Simulation summary

Crystal, Symmetry, Case, Theory, Remark, Result, lab value
Lu3NbO7, Cmmm, -, DFT-LDA, -, computed smallest direct gap 2.541 eV, "Lu3NbO7 (alloy, Fm-3m): band gap 3.8 eV (absorption edge in optical transmission)"
Li2SbOF5, P3_1, -, GGA-PBE, -, volume 12 Å³ per atom, -
Hg5S4Se, R3m, -, Stillinger-Weber (force field), -, lowest optical phonon at the zone centre (negative if imaginary) 29.59 cm⁻¹, -
ZrNbF6, Fm-3m, on the lattice of ZrVF6, PBE+U, -, density of states within about 0.2 eV of the Fermi level 1.027 states/eV per atom, -
HfMoSe5, I4mm, -, GGA-PBE, -, lowest optical phonon at the zone centre (negative if imaginary) -33.21 cm⁻¹, -
ScCd, Pm-3m, at the lattice parameters of ScAg, r2SCAN meta-GGA, -, elastic constant C44 81.20 GPa; Poisson's ratio (Hill average) 0.316, -
titanium disulfide (TiS2), P-3m1, biaxially strained by +2.4% in the (0001) plane, PBE+D3(BJ), doubtful, density of states within about 0.2 eV of the Fermi level 0.149 states/eV per atom, -
Ge9C, R3m, -, PET-MAD-S 1.6 (machine-learned potential), -, shear modulus (Hill average) 45.43 GPa; Young's modulus (Hill average) 113.1 GPa; elastic constant C11 134.4 GPa; elastic constant C12 47.10 GPa; elastic constant C13 34.45 GPa; elastic constant C33 165.6 GPa, -